Relaxed structures from a DFT study of Nb on Zn's site in ZnTe (F-43m)

They can include metastable forms and reference structures, such as a clean host or a free molecule. Learned potentials proposed many of the starting structures, and made any amorphous part.

A periodic cell (NbTe64Zn63, charge +2, atomic moments summing to 0.7 μB), relaxed in r2SCAN+rVV10:
128
Lattice="-12.1628 0 12.1628 0 12.1628 12.1628 -12.1628 12.1628 0" pbc="T T T"
Zn -6.074 6.079 0.023
Zn -3.096 3.106 0.068
Zn -9.04 9.056 0.067
Zn -3.113 0.077 3.11
Zn -6.101 3.064 3.059
Zn -0.074 3.118 3.114
Zn -9.114 6.076 3.054
Zn -3.053 6.101 3.06
Zn -12.098 9.064 3.104
Zn -6.064 9.11 3.06
Zn -9.066 12.113 3.096
Te -4.56 4.563 4.564
Te -7.601 7.601 4.563
Te -10.644 10.648 4.575
Te -13.678 13.681 4.583
Zn -6.081 0.023 6.081
Zn -9.113 3.06 6.068
Zn -3.05 3.06 6.096
Zn -12.142 6.087 6.079
Zn -6.08 6.087 6.082
Zn -0.02 6.088 6.085
Zn -15.2 9.132 6.094
Zn -9.112 9.114 6.09
Zn -3.05 9.116 6.074
Zn -6.082 12.144 6.081
Zn -12.159 12.165 6.112
Zn -9.122 15.2 6.095
Te -7.601 4.563 7.6
Te -10.645 7.606 7.603
Te -4.559 7.602 7.602
Te -13.684 10.642 7.607
Te -7.608 10.643 7.602
Te -16.719 13.683 7.603
Te -10.64 13.685 7.608
Te -13.68 16.722 7.607
Zn -12.088 3.117 9.05
Zn -9.048 0.077 9.053
Zn -6.062 3.063 9.104
Zn -15.202 6.097 9.129
Zn -9.11 6.1 9.104
Zn -3.047 6.077 9.11
Zn -18.228 9.129 9.127
Zn -12.16 9.131 9.127
Zn -6.099 9.11 9.103
Zn -0.062 9.065 9.061
Zn -3.097 12.111 9.067
Zn -15.199 12.17 9.127
Zn -9.126 12.163 9.127
Zn -12.165 15.203 9.128
Zn -6.092 15.204 9.127
Zn -9.122 18.235 9.131
Te -10.645 4.585 10.643
Te -13.685 7.608 10.641
Te -7.607 7.604 10.642
Te -16.719 10.643 10.643
Te -10.643 10.644 10.644
Te -4.587 10.644 10.637
Te -19.739 13.688 10.644
Te -13.681 13.683 10.644
Te -7.606 13.686 10.642
Te -16.718 16.723 10.642
Te -10.641 16.721 10.643
Te -13.68 19.751 10.647
Zn -9.067 3.105 12.096
Zn -6.089 6.079 12.14
Zn -3.122 9.056 12.097
Zn -12.162 6.118 12.163
Zn -15.2 9.131 12.167
Zn -9.126 9.131 12.159
Zn -18.217 12.167 12.165
Zn -12.163 12.167 12.163
Zn -6.108 12.167 12.162
Zn -15.199 15.203 12.159
Zn -9.126 15.203 12.167
Zn -12.162 18.222 12.164
Nb -12.16 24.274 12.165
Te -13.679 4.586 13.684
Te -16.718 7.604 13.685
Te -10.64 7.608 13.685
Te -19.738 10.645 13.691
Te -13.682 10.644 13.683
Te -7.606 10.643 13.684
Te -22.779 13.699 13.68
Te -16.719 13.686 13.685
Te -10.643 13.683 13.683
Te -4.585 13.689 13.684
Te -19.759 16.729 13.685
Te -13.684 16.721 13.684
Te -7.606 16.724 13.685
Te -16.743 19.75 13.691
Te -10.643 19.751 13.681
Te -13.763 22.773 13.709
Zn -9.123 6.097 15.197
Zn -12.166 9.131 15.2
Zn -6.097 9.129 15.2
Zn -15.2 12.163 15.199
Zn -9.127 12.17 15.199
Zn -18.234 15.204 15.199
Zn -12.161 15.203 15.199
Zn -15.203 18.234 15.196
Te -13.68 7.607 16.725
Te -16.717 10.642 16.724
Te -10.641 10.642 16.72
Te -19.756 13.688 16.731
Te -13.685 13.685 16.719
Te -7.606 13.683 16.724
Te -22.795 16.731 16.733
Te -16.726 16.725 16.724
Te -10.644 16.722 16.72
Te -19.766 19.764 16.725
Te -13.693 19.761 16.727
Te -16.733 22.8 16.731
Zn -9.125 9.132 18.232
Zn -12.166 12.165 18.215
Zn -15.204 15.2 18.231
Zn -18.244 18.25 18.244
Te -10.647 13.681 19.744
Te -13.679 10.647 19.753
Te -16.731 13.688 19.759
Te -19.763 16.725 19.764
Te -13.693 16.73 19.758
Te -22.794 19.76 19.763
Te -16.722 19.764 19.764
Te -19.754 22.8 19.758
Te -13.707 13.694 22.814
Te -16.727 16.727 22.803
Te -19.744 19.75 22.799
Te -22.725 22.773 22.78

A periodic cell (NbTe27Zn26, charge +1, atomic moments summing to 1.4 μB), relaxed in r2SCAN+rVV10:
54
Lattice="9.1221 0 -9.1221 0 9.1221 -9.1221 9.1221 9.1221 0" pbc="T T T"
Te 10.66 10.682 -16.711
Te 13.678 13.671 -16.71
Te 16.635 16.654 -16.634
Te 10.646 7.601 -13.676
Te 7.608 10.638 -13.67
Te 13.681 10.66 -13.684
Te 10.656 13.67 -13.687
Te 16.711 13.671 -13.68
Te 13.682 16.719 -13.683
Zn 6.091 6.098 -12.152
Zn 9.124 9.125 -12.15
Zn 12.154 12.158 -12.151
Te 16.697 10.695 -10.664
Te 13.685 13.671 -10.653
Te 10.736 16.654 -10.726
Te 10.644 4.571 -10.644
Te 7.604 7.596 -10.638
Te 13.676 7.601 -10.646
Te 4.575 10.638 -10.636
Te 10.639 10.632 -10.64
Te 7.606 13.671 -10.638
Zn 6.047 3.087 -9.076
Zn 3.085 6.048 -9.08
Zn 9.123 6.095 -9.12
Zn 6.093 9.125 -9.119
Zn 12.152 9.125 -9.122
Zn 9.123 12.156 -9.12
Nb 9.114 18.164 -9.131
Te 7.599 4.571 -7.597
Te 4.568 7.6 -7.596
Te 10.638 7.596 -7.605
Te 7.602 10.632 -7.603
Te 13.667 10.636 -7.607
Te 10.636 13.669 -7.606
Zn 3.043 3.049 -6.075
Zn 6.076 6.083 -6.071
Zn 12.154 6.098 -6.088
Zn 3.07 9.107 -6.052
Zn 9.121 9.125 -6.09
Zn 6.092 12.158 -6.089
Zn 6.04 0.059 -6.037
Zn 9.085 3.083 -6.049
Zn 0.038 6.05 -6.037
Te 4.559 4.549 -4.56
Te 7.598 7.6 -4.566
Te 10.634 10.636 -4.573
Zn 3.085 0.058 -3.08
Zn 0.041 3.085 -3.071
Zn 9.09 6.049 -3.081
Zn 6.052 9.108 -3.069
Zn 6.08 3.051 -3.041
Zn 3.048 6.083 -3.046
Zn 3.074 3.085 -0.039
Zn 6.04 6.05 -0.034

A periodic cell (NbTe27Zn26, charge +3), relaxed in HSE06:
54
Lattice="9.1221 0 -9.1221 0 9.1221 -9.1221 9.1221 9.1221 0" pbc="T T T"
Te 10.579 10.601 -16.796
Te 13.681 13.678 -16.692
Te 16.679 16.71 -16.674
Te 10.637 7.609 -13.657
Te 13.683 10.684 -13.683
Te 10.675 13.679 -13.685
Te 16.694 13.679 -13.679
Te 13.683 16.699 -13.683
Te 7.616 10.63 -13.648
Zn 6.104 6.111 -12.138
Zn 9.129 9.121 -12.121
Zn 12.137 12.148 -12.132
Te 13.685 13.679 -10.67
Te 10.699 16.711 -10.68
Te 10.631 4.589 -10.632
Te 7.605 7.604 -10.639
Te 13.659 7.607 -10.638
Te 4.598 10.63 -10.629
Te 10.638 10.638 -10.637
Te 16.764 10.631 -10.592
Te 7.616 13.661 -10.63
Zn 9.123 6.127 -9.121
Zn 6.122 9.121 -9.114
Zn 12.125 9.119 -9.128
Zn 9.122 12.131 -9.121
Nb 9.107 18.146 -9.137
Zn 5.984 3.141 -9.001
Zn 3.13 6.002 -9.017
Te 7.612 4.589 -7.611
Te 4.588 7.609 -7.604
Te 10.639 7.603 -7.605
Te 7.606 10.638 -7.604
Te 13.645 10.629 -7.615
Te 10.628 13.659 -7.614
Zn 3.042 3.06 -6.077
Zn 6.068 6.076 -6.062
Zn 12.142 6.113 -6.103
Zn 9.116 9.118 -6.118
Zn 6.111 12.148 -6.106
Zn 5.985 0.129 -5.984
Zn 9.004 3.146 -5.979
Zn 0.1 6.004 -5.992
Zn 3.13 9.032 -5.991
Te 4.559 4.549 -4.562
Te 7.607 7.608 -4.582
Te 10.627 10.629 -4.596
Zn 3.139 0.13 -3.137
Zn 0.117 3.14 -3.135
Zn 9.032 6.008 -3.121
Zn 3.058 6.077 -3.054
Zn 5.998 9.036 -3.123
Zn 6.08 3.064 -3.043
Zn 3.142 3.145 -0.119
Zn 5.999 6.006 -0.095

A periodic cell (NbTe27Zn26, charge +2, net moment 1 μB), relaxed in HSE06 with forces of up to 0.10 eV/Å left:
54
Lattice="9.1221 0 -9.1221 0 9.1221 -9.1221 9.1221 9.1221 0" pbc="T T T"
Te 10.637 10.632 -16.76
Te 13.663 13.664 -16.712
Te 16.621 16.676 -16.683
Te 10.636 7.61 -13.67
Te 7.617 10.636 -13.659
Te 13.68 10.666 -13.684
Te 10.673 13.678 -13.679
Te 16.694 13.677 -13.686
Te 13.684 16.709 -13.684
Zn 6.094 6.104 -12.141
Zn 9.129 9.124 -12.131
Zn 12.155 12.151 -12.135
Te 13.699 13.668 -10.651
Te 10.755 16.683 -10.676
Te 10.633 4.586 -10.643
Te 7.603 7.604 -10.638
Te 13.66 7.607 -10.646
Te 4.59 10.646 -10.64
Te 10.641 10.639 -10.635
Te 16.714 10.652 -10.623
Te 7.613 13.671 -10.634
Zn 9.123 6.115 -9.12
Zn 6.103 9.128 -9.121
Zn 12.144 9.127 -9.12
Zn 9.122 12.146 -9.12
Nb 9.109 18.142 -9.134
Zn 6.043 3.096 -9.04
Zn 3.123 6.02 -9.041
Te 7.612 4.585 -7.6
Te 4.587 7.609 -7.594
Te 10.641 7.604 -7.604
Te 7.603 10.639 -7.606
Te 13.656 10.644 -7.603
Te 10.631 13.669 -7.608
Zn 3.034 3.062 -6.069
Zn 6.078 6.083 -6.061
Zn 12.152 6.104 -6.1
Zn 9.116 9.122 -6.108
Zn 6.091 12.151 -6.104
Zn 6.015 0.097 -6.013
Zn 9.048 3.115 -6.012
Zn 0.065 6.032 -6.018
Zn 3.086 9.077 -6.033
Te 4.56 4.556 -4.561
Te 7.609 7.609 -4.569
Te 10.627 10.634 -4.584
Zn 3.114 0.099 -3.109
Zn 0.078 3.115 -3.107
Zn 6.089 3.064 -3.05
Zn 9.066 6.036 -3.094
Zn 3.049 6.083 -3.055
Zn 6.033 9.078 -3.089
Zn 3.076 3.091 -0.077
Zn 6.001 6.018 -0.07

A periodic cell (NbTe27Zn26, net moment 3 μB), relaxed in HSE06:
54
Lattice="9.1221 0 -9.1221 0 9.1221 -9.1221 9.1221 9.1221 0" pbc="T T T"
Te 13.692 13.694 -16.722
Te 16.705 16.71 -16.727
Te 10.829 10.728 -16.533
Zn 9.114 12.192 -15.164
Zn 15.204 12.169 -15.206
Zn 18.236 15.212 -15.207
Te 10.634 7.577 -13.668
Te 7.599 10.635 -13.683
Te 13.684 10.653 -13.681
Te 10.646 13.694 -13.673
Te 16.721 13.686 -13.689
Te 13.683 16.729 -13.683
Zn 6.082 6.089 -12.161
Zn 9.124 9.13 -12.159
Zn 6.084 12.166 -12.159
Zn 12.159 12.169 -12.161
Te 16.602 10.641 -10.766
Te 10.639 16.707 -10.662
Te 10.624 4.528 -10.638
Te 7.601 7.598 -10.642
Te 13.665 7.581 -10.647
Te 4.559 10.635 -10.645
Te 10.641 10.641 -10.641
Te 7.6 13.684 -10.644
Te 13.677 13.686 -10.643
Nb 9.175 0.173 -9.072
Zn 9.122 6.082 -9.121
Zn 15.198 6.086 -9.128
Zn 6.083 9.13 -9.118
Zn 12.163 9.127 -9.124
Zn 3.077 12.19 -9.127
Zn 9.121 12.177 -9.122
Zn 15.184 12.159 -9.14
Zn 12.158 15.212 -9.129
Te 7.605 4.528 -7.619
Te 4.572 7.577 -7.608
Te 10.64 7.596 -7.604
Te 7.602 10.641 -7.603
Te 13.681 10.636 -7.603
Te 10.64 13.686 -7.603
Zn 6.079 0.001 -6.08
Zn 3.037 3.046 -6.084
Zn 6.09 6.057 -6.095
Zn 12.163 6.09 -6.081
Zn 9.12 9.127 -6.081
Zn 3.117 9.046 -6.001
Te 4.559 4.55 -4.562
Te 7.596 7.581 -4.579
Te 10.641 10.636 -4.562
Zn 6.016 9.07 -3.107
Zn 9.104 12.161 -3.062
Zn 3.027 6.057 -3.03
Zn 9.115 6.085 -3.048
Zn 12.163 9.122 -3.043

A periodic cell (NbTe27Zn26, charge -1, net moment 4 μB), relaxed in HSE06:
54
Lattice="9.1221 0 -9.1221 0 9.1221 -9.1221 9.1221 9.1221 0" pbc="T T T"
Zn 12.179 12.181 -18.221
Te 13.696 13.697 -16.718
Te 16.754 16.689 -16.746
Te 10.798 10.74 -16.56
Zn 9.136 12.184 -15.183
Zn 15.199 12.172 -15.195
Zn 12.17 15.206 -15.196
Zn 15.239 18.195 -15.236
Te 10.642 7.577 -13.682
Te 7.599 10.627 -13.698
Te 13.686 10.653 -13.679
Te 10.648 13.696 -13.671
Te 16.718 13.698 -13.694
Te 13.682 16.74 -13.683
Zn 9.127 9.123 -12.174
Zn 6.077 12.14 -12.162
Zn 12.17 12.172 -12.168
Zn 18.227 12.182 -12.182
Zn 15.197 15.208 -12.168
Zn 12.153 6.071 -12.148
Zn 9.137 15.204 -12.145
Zn 12.127 18.196 -12.128
Te 16.577 10.733 -10.796
Te 10.637 4.538 -10.637
Te 7.6 7.599 -10.642
Te 13.687 7.577 -10.639
Te 4.541 10.626 -10.642
Te 10.645 10.635 -10.645
Te 7.594 13.666 -10.65
Te 13.669 13.699 -10.646
Te 10.613 16.69 -10.618
Nb 9.127 0.229 -9.116
Zn 9.122 6.077 -9.122
Zn 6.068 9.123 -9.116
Zn 12.176 9.121 -9.126
Zn 9.122 12.169 -9.121
Zn 15.186 12.178 -9.146
Zn 6.105 15.206 -9.102
Zn 12.141 15.207 -9.136
Te 7.603 4.538 -7.61
Te 4.556 7.579 -7.603
Te 10.642 7.597 -7.602
Te 7.597 10.635 -7.6
Te 13.701 10.625 -7.603
Te 10.65 13.664 -7.594
Zn 6.091 6.071 -6.094
Zn 9.117 9.122 -6.07
Zn 12.168 12.138 -6.079
Zn 9.111 15.204 -6.096
Zn 3.081 9.098 -6.037
Te 4.56 4.545 -4.561
Te 7.603 7.576 -4.561
Te 10.642 10.626 -4.546
Zn 6.048 9.094 -3.075

A periodic cell (NbTe27Zn26, charge -3), relaxed in HSE06 with forces of up to 0.14 eV/Å left:
54
Lattice="9.1221 0 -9.1221 0 9.1221 -9.1221 9.1221 9.1221 0" pbc="T T T"
Zn 15.312 15.29 -18.169
Nb 9.445 9.517 -17.946
Te 16.921 16.878 -16.886
Te 13.709 13.728 -16.769
Te 11.016 10.952 -16.351
Zn 18.129 15.221 -15.309
Zn 15.263 18.11 -15.325
Zn 15.146 12.171 -15.214
Zn 12.18 15.193 -15.203
Te 10.594 7.52 -13.687
Te 7.565 10.604 -13.723
Te 13.679 10.601 -13.7
Te 10.616 13.729 -13.675
Te 16.7 13.68 -13.709
Te 13.677 16.768 -13.709
Zn 12.163 6.09 -12.156
Zn 9.122 9.129 -12.205
Zn 6.082 12.117 -12.174
Zn 18.14 12.11 -12.169
Zn 12.165 12.173 -12.235
Zn 15.17 15.206 -12.209
Zn 15.253 9.207 -12.129
Zn 9.203 15.287 -12.079
Zn 12.06 18.111 -12.128
Te 10.615 4.551 -10.693
Te 7.592 7.596 -10.668
Te 13.717 7.596 -10.652
Te 4.532 10.605 -10.69
Te 10.643 10.64 -10.669
Te 7.582 13.686 -10.677
Te 13.669 13.68 -10.679
Te 16.826 10.549 -10.565
Te 10.492 16.877 -10.479
Zn 15.217 12.105 -9.254
Zn 12.068 15.226 -9.261
Zn 9.122 6.074 -9.138
Zn 6.054 9.129 -9.138
Zn 12.196 9.131 -9.143
Zn 9.111 12.195 -9.148
Te 7.562 4.552 -7.651
Te 4.566 7.522 -7.668
Te 10.642 7.603 -7.618
Te 7.588 10.64 -7.617
Te 13.705 10.641 -7.616
Te 10.646 13.678 -7.618
Zn 9.043 3.076 -6.065
Zn 6.097 6.088 -6.104
Zn 3.044 8.941 -6.091
Zn 9.115 9.13 -6.064
Zn 12.16 12.151 -6.108
Te 4.564 4.55 -4.574
Te 10.648 10.643 -4.561
Te 7.601 7.594 -4.548
Zn 3.069 3.071 -0.079

A periodic cell (NbTe27Zn26, charge -2, net moment 3 μB), relaxed in HSE06:
54
Lattice="9.1221 0 -9.1221 0 9.1221 -9.1221 9.1221 9.1221 0" pbc="T T T"
Te 16.866 16.747 -16.861
Te 13.695 13.712 -16.72
Te 10.837 10.768 -16.517
Zn 15.291 18.091 -15.295
Zn 9.122 12.171 -15.168
Zn 15.194 12.184 -15.196
Zn 12.189 15.217 -15.178
Te 10.631 7.565 -13.689
Te 7.581 10.608 -13.718
Te 13.694 10.654 -13.672
Te 10.648 13.713 -13.669
Te 16.715 13.719 -13.701
Te 13.682 16.779 -13.683
Zn 9.12 9.129 -12.187
Zn 6.064 12.107 -12.176
Zn 12.171 12.184 -12.171
Zn 15.177 15.223 -12.186
Zn 12.149 6.076 -12.141
Zn 9.163 15.205 -12.099
Zn 12.066 18.091 -12.078
Te 16.563 10.748 -10.814
Te 4.521 10.607 -10.662
Te 7.579 13.645 -10.663
Te 10.635 4.533 -10.637
Te 7.598 7.6 -10.645
Te 13.695 7.566 -10.626
Te 10.647 10.632 -10.65
Te 13.665 13.717 -10.647
Te 10.498 16.747 -10.506
Zn 12.094 15.213 -9.164
Nb 9.144 0.367 -9.099
Zn 9.123 6.076 -9.121
Zn 6.055 9.129 -9.125
Zn 12.187 9.129 -9.12
Zn 3.07 12.163 -9.113
Zn 9.119 12.174 -9.124
Zn 15.173 12.167 -9.143
Zn 6.15 15.206 -9.074
Te 7.603 4.532 -7.612
Te 4.55 7.567 -7.615
Te 10.645 7.599 -7.599
Te 7.593 10.632 -7.598
Te 13.718 10.614 -7.59
Te 10.657 13.647 -7.587
Zn 6.097 6.075 -6.099
Zn 9.123 9.129 -6.058
Zn 12.176 12.113 -6.071
Zn 9.085 15.212 -6.144
Zn 3.092 9.08 -6.027
Te 4.559 4.548 -4.562
Te 7.615 7.565 -4.553
Te 10.654 10.615 -4.529
Zn 6.053 9.079 -3.071
Zn 9.108 12.175 -3.076

A periodic cell (NbTe27Zn26, charge +3), relaxed in DD-RSH-CAM with forces of up to 0.12 eV/Å left:
54
Lattice="9.1221 0 -9.1221 0 9.1221 -9.1221 9.1221 9.1221 0" pbc="T T T"
Te 10.575 10.599 -16.799
Te 13.681 13.679 -16.69
Te 16.68 16.713 -16.675
Te 10.639 7.612 -13.658
Te 13.683 10.69 -13.683
Te 10.678 13.679 -13.685
Te 16.694 13.679 -13.679
Te 13.683 16.699 -13.683
Te 7.619 10.63 -13.649
Zn 6.104 6.11 -12.139
Zn 9.129 9.12 -12.122
Zn 12.137 12.148 -12.131
Te 13.685 13.68 -10.671
Te 10.699 16.715 -10.678
Te 10.63 4.588 -10.629
Te 7.604 7.604 -10.639
Te 13.66 7.61 -10.639
Te 4.597 10.63 -10.624
Te 10.638 10.637 -10.637
Te 16.768 10.629 -10.588
Te 7.617 13.661 -10.629
Zn 9.123 6.127 -9.121
Zn 6.122 9.12 -9.113
Zn 12.125 9.117 -9.129
Zn 9.122 12.129 -9.121
Nb 9.106 18.142 -9.138
Zn 5.991 3.135 -9.01
Zn 3.126 6.007 -9.02
Te 7.614 4.588 -7.613
Te 4.587 7.612 -7.603
Te 10.639 7.604 -7.605
Te 7.606 10.637 -7.605
Te 13.646 10.628 -7.619
Te 10.626 13.659 -7.615
Zn 3.042 3.058 -6.077
Zn 6.069 6.075 -6.062
Zn 12.142 6.112 -6.103
Zn 9.114 9.117 -6.118
Zn 6.112 12.149 -6.106
Zn 5.989 0.125 -5.988
Zn 9.014 3.139 -5.988
Zn 0.097 6.008 -5.995
Zn 3.122 9.044 -5.999
Te 4.559 4.548 -4.562
Te 7.606 7.609 -4.581
Te 10.623 10.628 -4.595
Zn 3.136 0.127 -3.134
Zn 0.108 3.134 -3.127
Zn 9.037 6.012 -3.117
Zn 3.057 6.075 -3.054
Zn 6.004 9.046 -3.117
Zn 6.08 3.062 -3.043
Zn 3.133 3.137 -0.107
Zn 6.002 6.01 -0.092

A periodic cell (NbTe27Zn26, charge +2, net moment 1 μB), relaxed in DD-RSH-CAM with forces of up to 0.15 eV/Å left:
54
Lattice="9.1221 0 -9.1221 0 9.1221 -9.1221 9.1221 9.1221 0" pbc="T T T"
Te 10.629 10.63 -16.769
Te 13.662 13.663 -16.71
Te 16.622 16.679 -16.688
Te 10.635 7.612 -13.671
Te 7.621 10.635 -13.658
Te 13.68 10.668 -13.684
Te 10.675 13.678 -13.679
Te 16.692 13.677 -13.686
Te 13.684 16.707 -13.684
Zn 6.095 6.103 -12.142
Zn 9.129 9.122 -12.13
Zn 12.155 12.15 -12.135
Te 13.7 13.667 -10.653
Te 10.755 16.686 -10.67
Te 10.631 4.587 -10.643
Te 7.602 7.604 -10.638
Te 13.661 7.61 -10.647
Te 4.591 10.646 -10.638
Te 10.641 10.639 -10.635
Te 16.721 10.651 -10.615
Te 7.615 13.672 -10.634
Zn 9.123 6.115 -9.121
Zn 6.103 9.127 -9.12
Zn 12.143 9.126 -9.121
Zn 9.122 12.144 -9.12
Nb 9.109 18.139 -9.135
Zn 6.045 3.095 -9.04
Zn 3.125 6.018 -9.04
Te 7.614 4.586 -7.599
Te 4.586 7.612 -7.593
Te 10.641 7.605 -7.604
Te 7.603 10.639 -7.606
Te 13.655 10.644 -7.605
Te 10.628 13.671 -7.608
Zn 3.033 3.06 -6.07
Zn 6.078 6.083 -6.061
Zn 12.151 6.103 -6.1
Zn 9.115 9.121 -6.11
Zn 6.091 12.15 -6.105
Zn 6.016 0.097 -6.012
Zn 9.053 3.11 -6.016
Zn 0.061 6.034 -6.019
Zn 3.081 9.081 -6.035
Te 4.56 4.555 -4.561
Te 7.611 7.61 -4.568
Te 10.623 10.634 -4.585
Zn 3.113 0.1 -3.11
Zn 0.074 3.111 -3.103
Zn 9.07 6.038 -3.092
Zn 3.049 6.084 -3.055
Zn 6.037 9.082 -3.087
Zn 6.091 3.063 -3.05
Zn 3.074 3.09 -0.076
Zn 6 6.016 -0.071

A periodic cell (NbTe27Zn26, net moment 3 μB), relaxed in DD-RSH-CAM with forces of up to 0.10 eV/Å left:
54
Lattice="9.1221 0 -9.1221 0 9.1221 -9.1221 9.1221 9.1221 0" pbc="T T T"
Te 13.7 13.703 -16.719
Te 16.724 16.73 -16.748
Te 10.834 10.723 -16.527
Zn 9.118 12.19 -15.161
Zn 18.232 15.217 -15.214
Te 10.63 7.576 -13.665
Te 7.598 10.631 -13.684
Te 13.686 10.661 -13.679
Te 10.648 13.703 -13.666
Te 16.717 13.691 -13.693
Te 13.683 16.727 -13.683
Zn 6.083 6.089 -12.16
Zn 9.123 9.129 -12.157
Zn 6.082 12.161 -12.16
Zn 12.156 12.168 -12.158
Te 16.607 10.624 -10.76
Te 10.622 4.523 -10.635
Te 7.603 7.598 -10.639
Te 13.658 7.579 -10.645
Te 4.558 10.631 -10.645
Te 10.639 10.642 -10.638
Te 7.598 13.682 -10.645
Te 13.674 13.69 -10.646
Te 10.62 16.727 -10.643
Nb 9.183 0.197 -9.064
Zn 9.122 6.079 -9.121
Zn 6.085 9.129 -9.119
Zn 12.16 9.125 -9.123
Zn 3.08 12.188 -9.122
Zn 9.121 12.175 -9.122
Zn 15.185 12.155 -9.146
Zn 12.15 15.215 -9.132
Te 7.608 4.524 -7.622
Te 4.576 7.576 -7.613
Te 10.637 7.597 -7.606
Te 7.604 10.642 -7.605
Te 13.681 10.636 -7.603
Te 10.639 13.688 -7.603
Zn 6.091 6.051 -6.099
Zn 12.162 6.092 -6.082
Zn 9.12 9.126 -6.084
Zn 15.204 9.116 -6.087
Zn 6.085 12.167 -6.088
Zn 12.157 12.166 -6.086
Zn 3.121 9.038 -5.998
Te 4.559 4.548 -4.562
Te 7.599 7.579 -4.586
Te 10.64 10.635 -4.563
Zn 6.015 9.059 -3.107
Zn 9.098 12.157 -3.061
Zn 3.023 6.05 -3.029
Zn 9.113 6.092 -3.04
Zn 12.157 9.116 -3.04
Zn 6.084 6.093 -0.008

A periodic cell (NbTe27Zn26, charge -1, net moment 4 μB), relaxed in DD-RSH-CAM:
54
Lattice="9.1221 0 -9.1221 0 9.1221 -9.1221 9.1221 9.1221 0" pbc="T T T"
Zn 12.177 12.178 -18.222
Te 16.766 16.697 -16.757
Te 13.698 13.698 -16.72
Te 10.801 10.737 -16.555
Zn 9.135 12.182 -15.185
Zn 15.199 12.172 -15.196
Zn 12.17 15.205 -15.196
Zn 15.244 18.191 -15.241
Te 10.64 7.576 -13.68
Te 7.597 10.626 -13.7
Te 13.687 10.653 -13.679
Te 10.647 13.698 -13.67
Te 16.72 13.7 -13.695
Te 13.682 16.741 -13.683
Zn 9.126 9.124 -12.174
Zn 6.076 12.138 -12.164
Zn 12.169 12.172 -12.167
Zn 18.227 12.179 -12.18
Zn 15.197 15.208 -12.168
Zn 12.153 6.069 -12.147
Zn 9.136 15.206 -12.141
Zn 12.122 18.192 -12.124
Te 16.574 10.728 -10.8
Te 7.592 13.664 -10.651
Te 10.636 4.539 -10.636
Te 7.6 7.601 -10.642
Te 13.685 7.575 -10.637
Te 4.539 10.626 -10.644
Te 10.645 10.635 -10.645
Te 13.668 13.701 -10.644
Te 10.601 16.698 -10.607
Nb 9.128 0.249 -9.115
Zn 9.122 6.077 -9.122
Zn 6.067 9.123 -9.117
Zn 12.176 9.122 -9.125
Zn 9.122 12.169 -9.121
Zn 15.188 12.176 -9.146
Zn 6.109 15.208 -9.103
Zn 12.136 15.209 -9.136
Te 7.604 4.539 -7.611
Te 4.558 7.577 -7.605
Te 10.642 7.598 -7.602
Te 7.597 10.636 -7.6
Te 13.703 10.625 -7.601
Te 10.652 13.662 -7.592
Zn 6.091 6.069 -6.095
Zn 9.118 9.123 -6.07
Zn 12.17 12.136 -6.078
Zn 9.112 15.206 -6.1
Zn 3.083 9.09 -6.035
Te 4.56 4.547 -4.561
Te 7.605 7.575 -4.564
Te 10.644 10.626 -4.545
Zn 6.047 9.086 -3.077

A periodic cell (NbTe27Zn26, charge -2, net moment 3 μB), relaxed in DD-RSH-CAM:
54
Lattice="9.1221 0 -9.1221 0 9.1221 -9.1221 9.1221 9.1221 0" pbc="T T T"
Te 16.881 16.757 -16.877
Te 13.696 13.715 -16.724
Te 10.85 10.769 -16.503
Zn 15.299 18.087 -15.302
Zn 9.119 12.169 -15.171
Zn 15.194 12.184 -15.197
Zn 12.189 15.217 -15.178
Te 10.625 7.561 -13.688
Te 7.576 10.606 -13.724
Te 13.694 10.651 -13.672
Te 10.645 13.717 -13.668
Te 16.717 13.722 -13.702
Te 13.681 16.785 -13.684
Zn 9.117 9.13 -12.189
Zn 6.059 12.099 -12.181
Zn 12.169 12.184 -12.171
Zn 15.177 15.224 -12.186
Zn 12.149 6.075 -12.141
Zn 9.164 15.204 -12.091
Zn 12.058 18.088 -12.071
Te 16.552 10.746 -10.826
Te 4.515 10.604 -10.667
Te 7.575 13.638 -10.668
Te 10.634 4.536 -10.636
Te 7.598 7.603 -10.645
Te 13.695 7.562 -10.619
Te 10.647 10.633 -10.65
Te 13.664 13.72 -10.644
Te 10.483 16.757 -10.49
Zn 12.087 15.212 -9.163
Nb 9.146 0.413 -9.098
Zn 9.123 6.078 -9.121
Zn 6.053 9.13 -9.128
Zn 12.188 9.13 -9.117
Zn 3.066 12.16 -9.116
Zn 9.119 12.172 -9.125
Zn 15.177 12.164 -9.141
Zn 6.157 15.205 -9.075
Te 7.603 4.536 -7.613
Te 4.551 7.563 -7.621
Te 10.645 7.602 -7.598
Te 7.592 10.633 -7.598
Te 13.726 10.611 -7.585
Te 10.662 13.639 -7.582
Zn 9.085 15.211 -6.151
Zn 6.097 6.075 -6.1
Zn 9.125 9.13 -6.056
Zn 12.182 12.106 -6.065
Zn 3.096 9.065 -6.023
Te 4.559 4.553 -4.562
Te 7.621 7.56 -4.554
Te 10.658 10.613 -4.522
Zn 6.049 9.064 -3.075
Zn 9.111 12.173 -3.073
